Simulation summary

[hybrid DFT (HSE06)] monoclinic PdPtAuCu₂ in Cm: volume = 14.4 Å³ per atom
[PET-OMat-S (machine-learned potential)] monoclinic Li₂CdSiSe₃Te in Cm: volume = 26.0 Å³ per atom
[optB88-vdW] tetragonal V₃S₂ in I4/mmm, at p = 6 GPa: volume = 13.9 Å³ per atom
[Stillinger-Weber (force field)] Zn5CdS4Te2 in Cm: volume = 23.5 Å³ per atom
[PET-MAD-S 1.6 (machine-learned potential)] tetragonal YScV₂O₈ in I-4: volume = 11.1 Å³ per atom
[HISS] rhombohedral BaIrNiCu in R3m: volume = 20.7 Å³ per atom
[rVV10+SOC] B2 NiAl in Pm-3m: volume = 12.2 Å³ per atom [lab value: volume = 11.96 Å³/atom (diffraction)]
[r2SCAN+rVV10] Pb5Se3Te2 in Immm, at 2 GPa: volume = 29.9 Å³ per atom
[r2SCAN-L] trigonal In₂AlNSb₂ in P3m1, at p = 4 GPa: volume = 24.5 Å³ per atom
[Tersoff (force field)] orthorhombic GeSi₃ in Cmcm: volume = 20.6 Å³ per atom
[rMS-RPBEl] BaMgTe2 in R-3m: volume = 35.1 Å³ per atom
[DFT (r2SCAN)] trigonal Pt₇Ni₂ in P-31m, at p = 5 GPa: volume = 14.3 Å³ per atom
[DFT (r2SCAN)] tetragonal Mg₂PbGeBi₄ in I-4: volume = 36.8 Å³ per atom
[hybrid DFT (HSE06)] monoclinic Rh₃Ni₂ in C2/m: volume = 12.4 Å³ per atom
[optB88-vdW] W2IrRu in Cmmm: volume = 15.1 Å³ per atom
[r2SCAN+SOC] hexagonal YRuGa in P-62m: volume = 18.5 Å³ per atom
[PET-OMAD-S (machine-learned potential)] monoclinic Ba₂Rh₂Si₃Ge₃ in C2, uniaxial strain ∥ [001]: -2.25%: volume = 19.6 Å³ per atom
[SOGGA11] orthorhombic PtPd₅GeSi₂ in Amm2: volume = 15.1 Å³ per atom
[DFT (LDA)] galena (lead(II) sulfide), (111) biaxial strain, ε = -2%: volume = 24.6 Å³ per atom [lab value: unstrained PbS (Fm-3m): volume = 26.15 Å³/atom (diffraction)]
[r2SCAN+D3(BJ)] HP1-silicon disulfide, at p = 4 GPa: volume = 19.8 Å³ per atom [lab value: SiS2 (I-42d) at ambient pressure: volume = 21.34 Å³/atom (diffraction)]
[DFT-PBEsol] hexagonal Zr₃In in P6₃/mmc: volume = 21.6 Å³ per atom [lab value: Zr3In (Pm-3m): volume = 22.18 Å³/atom (diffraction)]
[hybrid DFT (HSE06)] monoclinic Ga₂AlB₃N₂P₄ in Cm, (001) biaxial strain, ε = -0.75%: volume = 13.0 Å³ per atom
[r2SCAN+D3(BJ)-ATM] monoclinic Y₅Ta₂O₁₂ in C2/m: volume = 13.3 Å³ per atom
[PET-OMat-S (machine-learned potential)] tetragonal SrCa₂LaIr in P4/mmm: volume = 37.2 Å³ per atom